DFT results

* Nb2Ru2Au (P4/mbm, no. 127), nickel-on-gold substitution (Ni(Au)), 1 out of 6: DFT (PBEsol) energy of substitution 0.87 eV
* Ag3Al5 (Cm, no. 8), (010) face, 5.8 Å thin film: r2SCAN meta-GGA surface energy per unit area 0.96 J/m2
* KScRu2O6 (Imm2, no. 44): SevenNet-l3i5 (machine-learned potential) ΔE_f -1.58 eV atom⁻¹
* zinc peroxide (Pa-3, no. 205), cadmium-on-zinc substitution (Cd(Zn)), 1 out of 16: HSE06 hybrid DFT calculated largest gap near E_F 4.381 eV, calculated E_gap (HOMO-LUMO) 4.381 eV [experiment: ZnO2 (Pa-3): band gap = 4.6 eV (nanostructure, optical absorption)]
* SrCaMg4O6 (C2): rigid-ion Morse (force field) Γ-point frequency of the computational cell's topmost phonon branch 640.2 cm⁻¹, mixing energy relative to SrCa5O6 and SrMg5O6 in the C2/m structure 31.75 meV atom⁻¹
* Au4InSnSb2 (I4/mmm, no. 139), (100) face, 14.1 Å thin film: r2SCAN meta-GGA (remark: doubtful) density of states within about 0.2 eV of the Fermi energy 0.465 states/eV per atom
* Ag2HgSnS2Se2 (Fmm2, no. 42), arsenic-on-sulfur substitution (As(S)), 12.5% As substitution: DFT-LDA calculated E_gap (HOMO-LUMO) 0.000 eV
* BeZn3Se4 (I-42m, no. 121): DFT (PBEsol) mean atomic volume 20.9 Å^3/atom
* HfZr2Cr2N5 (C2/m, no. 12), (001) face, 9.8 Å thin film: r2SCAN meta-GGA (remark: doubtful) surface energy per unit area 1.62 J/m2
* Ga6P5As (P31m), (10-10) surface, 11.6 Å film: HSE06 hybrid DFT calculated energy band gap 2.12 eV
* Ca3Pd2Au (Cmmm, no. 65), (010) face, 7.4 Å thin film: MS-B86bl density of states within about 0.2 eV of the Fermi energy 0.419 states/eV per atom
* SrPt2Zn4 (P42/mnm, no. 136): HSE06 hybrid DFT (remark: doubtful: it includes the strain energy of another functional's geometry) ΔE_f -0.64 eV atom⁻¹
* TaNb5Co4Cu2 (I4/mmm, no. 139): DFT (PBEsol) calculated energy band gap 0.00 eV
* Al7P2As3Sb2 (R3m, no. 160), carbon-on-phosphorus substitution (C(P)) (site 2 of 2), 1 out of 8: r2SCAN meta-GGA a-axis lattice constant 4.031 Å, c-axis lattice parameter 69.99 Å, mean distance between the dopant and its 4 nearest neighbours 2.060 Å, relative variation of the volume per atom -2.046 %
* YAgS2 (P-421m, no. 113): DFT-LDA CBM effective mass 0.53 m_0
* Pd3Ni3Ge2Si (P-62m, no. 189), (10-10) face, 5.4 Å thin film: r2SCAN meta-GGA density of states within about 0.2 eV of the Fermi energy 0.477 states/eV per atom